We ran rMS-RPBEl on NbRu4Mo (space group P-6m2) (on the lattice of NbW4Mo) and found that its theoretical band-gap energy is 0.00 eV.
We ran HSE06 on NiAu4Ag intermetallic (space group P4/mmm) and found that its theoretical band-gap energy is 0.00 eV.
We ran r²SCAN on BaMg2P2O8 (space group R-3) and found that its V/N is 12.1 Å3/atom.
We ran HSE06 on the zirconium vanadium carbide Zr3VC4 (space group Cmmm) and found that its E_form is -0.79 eV per atom.
We ran HSE06 on rhombohedral Ba2BiTaO6 (at 5 GPa) and found that its theoretical band-gap energy is 3.50 eV. As measured, Ba2BiTaO6 (R-3) has a band gap of 3.2 eV (film, 40 nm, optical absorption).
When InTeS (space group Cmcm) (at 3 GPa) is calculated with HSE06, the V/N is 25.0 Å3/atom.
When LaMn2Ga2 intermetallic (space group I4/mmm) is calculated with r²SCAN (remark: not the ground state), the E_form is -0.44 eV per atom.
When Zr2NiAl8 intermetallic (space group P4/mmm) is calculated with EAM (force field) (remark: without LO-TO splitting), the top zone-centre optical mode is 283 cm⁻¹.
When the barium iron zinc fluoride BaFeZnF6 (space group P312) is calculated with r²SCAN (remark: doubtful: the result may have an error that comes from the set-up or the analysis), the softest optical mode frequency at q = 0 (negative if unstable) is -597.4 cm⁻¹.
When w-boron arsenide is calculated with BEEF-vdW, the theoretical minimum direct band gap is 2.071 eV. As measured, BAs (F-43m) has a smallest direct gap of 4.12 eV (298 K, ellipsometry).
We ran r²SCAN on In4Al2PSb5 (space group P3m1) and found that its V/N is 31.6 Å3/atom.
We ran rev-vdW-DF2 on Ta2CO (space group P4/mmm) and found that its E_form is -0.93 eV per atom.